Computed values

rubidium hexafluorozirconate (Rb<sub>2</sub>ZrF<sub>6</sub>) [P-3m1, No. 164] by revPBE+D3 (remark: without LO-TO splitting) → highest optical phonon frequency at Γ 552 1/cm
Cu<sub>3</sub>Ba<sub>2</sub>O<sub>4</sub>Cl<sub>2</sub> [I4/mmm, No. 139] by r2SCAN+D3 → magnetic moment per atom 0.09 μB per atom
rocksalt stannous telluride by PET-MAD, harmonic, on a structure that the potential relaxed and DFT didn't (remark: too near zero to be told from an imaginary frequency; without LO-TO splitting) → highest optical phonon frequency at Γ 7 1/cm; vs observed: zone-centre TO phonon = 3.2 meV (rock salt, 4 K)
CsCl-type rhodium aluminide by optB86b-vdW → volume 13.3 Å^3/atom
Co2FeGa [Fm-3m] by vdW-DF2 → spin moment of cobalt 1.24 Bohr magnetons, spin moment of iron 2.77 Bohr magnetons
InZrPd<sub>2</sub> [Fm-3m, No. 225] by BEEF-vdW, with its ensemble's spread → ΔH<sub>f</sub> -0.67 eV atom⁻¹
cubic scandium(III) fluoride by PBE+D3 → ΔH<sub>f</sub> -3.96 eV atom⁻¹; vs observed: formation enthalpy = -1629.2 kJ/mol (298 K)
cotunnite (plumbous chloride) [Pnma, No. 62] by HSE06 → theoretical energy gap 4.82 eV; vs observed: band gap = 4.86 eV (probably a direct gap, at an unstated temperature, from optical spectra, on microcrystals embedded in NaCl)
corundum-type divanadium trioxide by PBE (remark: in its own antiferromagnetic order) → magnetic moment per atom 0.00 μB per atom
InCsCl<sub>3</sub> [I4/m, No. 87] by optB86b-vdW → ΔH<sub>f</sub> -1.68 eV atom⁻¹
orthorhombic perovskite samarium ferrite by LAK (remark: 4f moments left out) → spin moment of iron 3.90 Bohr magnetons; vs observed: ordered moment = 3.692 μB (single crystal, for Fe, single-crystal neutron diffraction at 300 K)
zirconium trisulphide (ZrS<sub>3</sub>) [P2<sub>1</sub>/m, No. 11] by MS2 → ΔH<sub>f</sub> -1.36 eV atom⁻¹; vs observed: formation enthalpy = -619.8 kJ/mol, or -1.606 eV/atom (powder, assessed value from Chemical Thermodynamics of Zirconium)
C15 LuRh2 [Fd-3m] by r2SCAN0 → volume 16.7 Å^3/atom; vs observed: volume = 16.99 Å³/atom (diffraction)
platinum diarsenide (PtAs<sub>2</sub>) [Pa-3, No. 205] by PET-OMAD, Reuss's bound at 300 K, on a structure that the potential relaxed and DFT didn't → compression modulus 134 GPa; vs observed: bulk modulus = 220 GPa (high-pressure equation of state)
hexaboron monoxide (B<sub>6</sub>O) [R-3m, No. 166] by LAK → unit-cell parameter a 5.392 angstrom, c 12.332 angstrom; vs observed: a = 5.374, c = 12.331 Å (diffraction)
Cr<sub>3</sub>B<sub>4</sub> [Immm, No. 71] by revTPSS → ΔH<sub>f</sub> -0.51 eV atom⁻¹; vs observed: formation enthalpy = -281.2 kJ/mol, or -0.4163 eV/atom (orthorhombic, 298 K)